| Compound | Space group | System | Functional | Remark | Result | expt. |
|---|---|---|---|---|---|---|
| VSnSe₄ | - | sheet | DFT (PBEsol) | - | average DOS within approximately ±0.2 eV of the Fermi level 0.465 states/eV per atom; spin polarization near E_F 45.95 %; largest atomic spin magnetic moment 0.822 μ_B | - |
| orthorhombic Ba₃ZrTi₂O₉ | Amm2 | ε_biax = +2% in the (001) plane, all other strains zero | r²SCAN+D3(BJ)-ATM | - | strain energy E_s 12.36 meV atom⁻¹; avg. in-plane stress (+ = tension) 6.976 GPa | - |
| rhombohedral Zr₄WC₅ | R3̄m | [0001] axis strained uniaxially by -1.2% | DFT (PBEsol) | - | mean atomic volume 12.1 Å³ per atom | - |
| gamma-GaSe | R3m | under biaxial strain of -2% in the (0001) plane | PBE+D3(BJ) | - | mean atomic volume 23.7 Å³ per atom | unstrained GaSe (P63/mmc): volume = 24.13 Å³/atom (diffraction) |
| hexagonal Mo₃ReS₈ | P6̄m2 | - | PBE+D3(BJ) | - | lattice parameter a 3.147 Å; c lattice constant 23.99 Å; density 5.897 g/cm³; ⟨d_NN⟩ 2.398 Å; distance from sulfur to the closest atom in its first coordination shell 2.396 Å; distance from sulfur to the furthest atom in its first coordination sphere 2.400 Å | - |
| InVO4 | Cmmm | - | GW (G₀W₀@PBE) | - | theoretical lowest direct bandgap 1.629 eV | - |
| monoclinic Sc₂In₃GaN₆ | Cm | under biaxial strain of -2.4% in the (001) plane | DFT-LDA | - | harmonic average of the effective mass of holes over crystal directions 0.799 m_e | - |
| monoclinic PdPtBr₄ | Pc | - | DFT (PBEsol) | without LO-TO splitting | maximum zone-center phonon frequency (no LO-TO splitting) 263 cm-1 | - |
| CoAgGe2 | Pmn21 | - | DFT-LDA | doubtful: it includes the strain energy of another functional's geometry | enthalpy of formation 0.02 eV/atom | - |
| orthorhombic KLaPt₂Sb₂ | Pmm2 | ε_biax = -1.5% in the (001) plane, all other strains zero | DFT (PBE) | - | average DOS within approximately ±0.2 eV of the Fermi level 0.548 states/eV per atom; strain energy E_s 5.206 meV atom⁻¹; avg. in-plane stress (+ = tension) -2.113 GPa | - |
| Ga2Al2AsSb3 | R3m | -1.5% uniaxial strain along [0001] | r2SCAN meta-GGA | without LO-TO splitting | maximum zone-center phonon frequency (no LO-TO splitting) 342 cm-1 | - |
| cubic Sr₂ZrPbO₆ | Fm3̄m | - | DFT (PBE) | - | electron effective mass 0.38 m_e | - |
| VFePt3Ni3 | P-4m2 | - | RPBE | doubtful: it includes the strain energy of another functional's geometry | enthalpy of formation -0.29 eV/atom | - |
| tetragonal BaAg₂Se₂ | I4/mmm | - | DFT (PBEsol) | - | enthalpy of formation -0.88 eV/atom | - |
| tetragonal GaAl₂Sb₃ | I4̄m2 | - | DFT (PBEsol) | - | second-order elastic constant C33 80.59 GPa; second-order elastic constant C44 37.41 GPa | - |
| monoclinic Mg₃CdZn₂O₆ | Cm | [010] axis strained uniaxially by +1.5% | DFT (PBEsol) | - | lattice parameter a 17.21 Å; b lattice parameter 3.357 Å; c lattice constant 5.220 Å; density 4.537 g/cm³; ⟨d_NN⟩ 1.986 Å; distance from zinc to the closest atom in its first coordination shell 1.965 Å | - |